DFT results

Si2N2O (space group Cmc21) (+3% biaxial strain in the (001) plane) was studied in DFT-PBEsol, where its distance from Si to its farthest first-shell neighbor equals 1.760 angstrom and its out-of-plane strain ε⊥ for the (001) orientation equals -1.119 %.

KCu3O2 (space group R-3m) was studied in WC, where its direction-averaged hole mass mh (harmonic mean) equals 3.572 mₑ.

the magnesium zinc oxide Mg₂ZnO₃ (space group P3̄m1, No. 164) (+1% (0001) biaxial strain) was studied in PET-OMat-S (machine-learned potential), where its total energy per atom referenced to zero strain equals 2.099 meV/atom and its average in-plane stress (tensile positive) equals 3.362 GPa.

Within PET-OMat-S (machine-learned potential), chromium tantalate (space group Pmn2₁, No. 31) is found to have a bulk modulus B0 of 93 GPa. Measurements on CrTaO4 (alloy, P42/mnm) find a bulk modulus of 181 GPa.

Within TPSS, the niobium iron germanide NbFe₆Ge₆ (space group P6/mmm, No. 191) is found to have an average DOS within approximately ±0.4 eV of the Fermi level of 0.729 states/eV per atom, a degree of spin polarisation around EF of -21.26 % and a largest atomic spin magnetic moment of 2.119 μB. Experimentally, it has an ordered moment of 2.05 μB (for Fe, 2 K, powder neutron diffraction).

intermetallic Fe₂Co₃Ni₃ (space group Pmmm, No. 47) was studied in PET-OMat-S (machine-learned potential), where its volume equals 11.0 Å^3/atom.

Within DFT-r2SCAN, Al4N3P (space group P-43m) is found to have a volume of 12.6 Å^3/atom.

the gallium scandium oxide Ga₃ScO₆ (space group R3̄, No. 148) was studied in DFT-PBEsol, where its volume equals 10.2 Å^3/atom.

Within DFT-PBEsol, the magnesium cadmium zinc oxide Mg₂CdZnO₄ (space group P4/mmm, No. 123) (+3% (001) biaxial strain) (remark: without LO-TO splitting) is found to have an ω_max(Γ) of 614 cm⁻¹.

Within DFT-r2SCAN, GeSi₂ (space group P3̄m1, No. 164) (-2% (0001) biaxial strain) is found to have an electron effective mass of 0.28 mₑ.

Within PW91, the chromium molybdenum oxide CrMoO₆ (space group P4mm, No. 99) (remark: doubtful: it relaxed to a cell whose proportions differ from the given one's by over 8%; without LO-TO splitting) is found to have an ω_max(Γ) of 1037 cm⁻¹.

the ruthenium cobalt nickel germanide RuCoNiGe₆ (space group P3m1, No. 156) was studied in DFT-PBE, where its volume equals 16.2 Å^3/atom.

Within PBE+D3(BJ), NbWS₂Te₂ (space group P3m1, No. 156) is found to have a ΔHf of -0.61 eV atom⁻¹.

CsSnClI₂ (space group Pmmm, No. 47) was studied in GW (G0W0 from PBE), where its calculated band gap equals 2.66 eV.

Within PBE+D3(BJ), TaWS₃Se (space group P3m1, No. 156) is found to have an average DOS within approximately ±0.2 eV of the Fermi level of 0.407 states/eV per atom.

A freestanding sheet of tantalum(IV) sulfide was studied in DFT-PBE, where its average DOS within approximately ±0.2 eV of the Fermi level equals 0.758 states/eV per atom.